When TaAlO4 (P2_1, monoclinic) is calculated with DFT-PBEsol, the density is 7.670 g/cm³, the mean distance to the nearest neighbour is 1.907 Å, the lattice constant a is 4.897 Å, the lattice constant b is 4.736 Å, the lattice constant c is 5.115 Å and the β of the conventional cell is 97.05 °. In the lab, TaAlO4 (alumotantite, Pbcn) shows a density of 7.47 g/cm³. When CsAgO (Cmcm) is calculated with DFT-PBEsol, the density is 4.874 g/cm³, the mean distance to the nearest neighbour is 2.339 Å, the lattice constant a is 5.711 Å, the lattice constant b is 11.11 Å, the lattice constant c is 5.514 Å and the mean distance from the Ag site to its 2 nearest neighbours is 2.035 Å. When CsAgO (KAgO type, I-4) is measured, the density is 5.26 g/cm³ (X-ray density). When HgCdSe2 (C2, monoclinic) is calculated with DFT-PBE, the density is 7.248 g/cm³, the mean distance to the nearest neighbour is 2.599 Å, the lattice constant a is 21.09 Å, the lattice constant b is 4.341 Å, the lattice constant c is 7.528 Å and the β of the conventional cell is 110.1 °. We ran DFT-PBEsol on TaFeO2S2 (P2/m, monoclinic) and found that its density is 6.352 g/cm³, its mean distance to the nearest neighbour is 2.107 Å, its lattice constant a is 5.386 Å, its lattice constant b is 3.085 Å, its lattice constant c is 10.59 Å and its β of the conventional cell is 98.54 °. When TiMoRe2 (Fm-3m) is calculated with DFT-PBE, the density is 14.05 g/cm³, the mean distance to the nearest neighbour is 2.706 Å, the lattice constant a is 6.249 Å and the mean distance from the Re site to its 8 nearest neighbours is 2.706 Å. We ran DFT-r2SCAN on dhcp La (P6_3/mmc, hexagonal) (P63/mmc symmetry prior to optimization) and found that its density is 6.163 g/cm³, its mean distance to the nearest neighbour is 3.724 Å, its lattice constant a is 3.786 Å, its lattice constant c is 12.06 Å and its shortest distance from La to another atom is 3.724 Å. In experiments on it, the density is 6.174 g/cm³ (298 K) and a = 3.774, c = 12.171 Å (α, hP4, 298 K). When TiHfC2 (P4/mmm, tetragonal) is calculated with DFT-PBEsol, the density is 9.314 g/cm³, the mean distance to the nearest neighbour is 2.230 Å, the lattice constant a is 3.164 Å, the lattice constant c is 4.459 Å and the mean distance from the Ti site to its 6 nearest neighbours is 2.235 Å. When NbBa2ScO6 (Amm2, orthorhombic) is calculated with DFT-PBE, the density is 5.773 g/cm³, the mean distance to the nearest neighbour is 2.151 Å, the lattice constant a is 8.321 Å, the lattice constant b is 5.916 Å, the lattice constant c is 5.942 Å and the mean distance from the Ba site to its 3 nearest neighbours is 2.827 Å. We ran DFT-PBEsol on In2Al2P3As (Amm2) and found that its density is 4.009 g/cm³, its mean distance to the nearest neighbour is 2.434 Å, its lattice constant a is 4.037 Å, its lattice constant b is 8.102 Å, its lattice constant c is 11.43 Å and its mean distance from the In site to its 4 nearest neighbours is 2.550 Å. We ran DFT-r2SCAN on InH2F (P4/mmm, tetragonal) and found that its density is 3.736 g/cm³, its mean distance to the nearest neighbour is 1.943 Å, its lattice constant a is 3.752 Å, its lattice constant c is 4.288 Å and its mean distance from the In site to its 4 nearest neighbours is 1.876 Å. When Cu2NbTi (P4mm, tetragonal) is calculated with DFT-r2SCAN, the density is 7.628 g/cm³, the mean distance to the nearest neighbour is 2.594 Å, the lattice constant a is 3.124 Å, the lattice constant c is 5.975 Å and the mean distance from the Nb site to its 14 nearest neighbours is 2.900 Å. When NaCl-type LaSb is calculated with DFT-PBE, the density is 6.172 g/cm³, the mean distance to the nearest neighbour is 3.273 Å, the lattice constant a is 6.546 Å and the mean distance from the La site to its 6 nearest neighbours is 3.273 Å. As measured, it has a = 6.49 Å (powder, X-ray diffraction). We ran DFT-PBE on Ge2BiIn3S8 (C222) and found that its density is 4.947 g/cm³, its mean distance to the nearest neighbour is 2.627 Å, its lattice constant a is 7.784 Å, its lattice constant b is 10.58 Å, its lattice constant c is 7.784 Å and its mean distance from the In site to its 6 nearest neighbours is 2.681 Å. We ran DFT-PBEsol on Nb2VZr2N5 (R3m, rhombohedral) and found that its density is 7.676 g/cm³, its mean distance to the nearest neighbour is 2.178 Å, its lattice constant a is 3.114 Å, its lattice constant c is 37.80 Å and its mean distance from the V site to its 6 nearest neighbours is 2.111 Å. We ran DFT-PBEsol on BiNbK2O6 (Fm-3m, cubic) and found that its density is 5.832 g/cm³, its mean distance to the nearest neighbour is 2.169 Å, its lattice constant a is 8.154 Å and its mean distance from the K site to its 3 nearest neighbours is 2.883 Å. We ran DFT-PBEsol on FeAs (P6_3/mmc, hexagonal) (remark: not the ground state) and found that its density is 8.045 g/cm³, its mean distance to the nearest neighbour is 2.399 Å, its lattice constant a is 3.587 Å, its lattice constant c is 4.845 Å and its mean distance from the As site to its 6 nearest neighbours is 2.399 Å. Measurements on FeAs (Pnma) find a density of 7.85 g/cm³ (300 K). When CrCuSe2 (R-3m, rhombohedral) is calculated with DFT-PBE, the density is 6.355 g/cm³, the mean distance to the nearest neighbour is 2.598 Å, the lattice constant a is 3.685 Å, the lattice constant c is 18.23 Å and the mean distance from the Cu site to its 6 nearest neighbours is 2.647 Å. We ran DFT-PBE on InGaNAs (Pmm2) and found that its density is 5.842 g/cm³, its mean distance to the nearest neighbour is 2.207 Å, its lattice constant a is 3.581 Å, its lattice constant b is 3.902 Å, its lattice constant c is 5.563 Å and its mean distance from the N site to its 4 nearest neighbours is 2.160 Å. When SiC (P3m1) is calculated with DFT-PBE, the density is 3.117 g/cm³, the mean distance to the nearest neighbour is 1.797 Å, the lattice constant a is 2.798 Å, the lattice constant c is 9.450 Å and the mean distance from the C site to its 4 nearest neighbours is 1.768 Å. Experimentally, SiC (phase not stated) has a density of 3.2 g/cm³ (fiber). We ran DFT-PBEsol on MnNaCl4 (Cmmm, orthorhombic) and found that its density is 2.634 g/cm³, its mean distance to the nearest neighbour is 2.384 Å, its lattice constant a is 8.397 Å, its lattice constant b is 8.893 Å, its lattice constant c is 3.709 Å and its mean distance from the Cl site to its first shell of neighbours is 2.379 Å. We ran PBE+D3(BJ) on Pt2SnTe6 (P-3m1, trigonal) and found that its density is 9.045 g/cm³, its mean distance to the nearest neighbour is 2.805 Å, its lattice constant a is 4.087 Å, its lattice constant c is 16.18 Å and its mean distance from the Te site to its 3 nearest neighbours is 2.807 Å. When CdCu2SiO4 (P-3m1, trigonal) is calculated with DFT-PBEsol, the density is 5.862 g/cm³, the mean distance to the nearest neighbour is 1.883 Å, the lattice constant a is 3.026 Å, the lattice constant c is 11.85 Å and the mean distance from the Cd site to its 6 nearest neighbours is 2.217 Å. We ran DFT-PBE on Zr5NbN6 (C2/m, monoclinic) and found that its density is 7.358 g/cm³, its mean distance to the nearest neighbour is 2.265 Å, its lattice constant a is 14.07 Å, its lattice constant b is 3.228 Å, its lattice constant c is 6.464 Å and its β of the conventional cell is 103.3 °. We ran DFT-PBE on InAuSe2 (P3m1, trigonal) and found that its density is 6.564 g/cm³, its mean distance to the nearest neighbour is 2.614 Å, its lattice constant a is 4.372 Å and its mean distance from the Se site to its 4 nearest neighbours is 2.709 Å.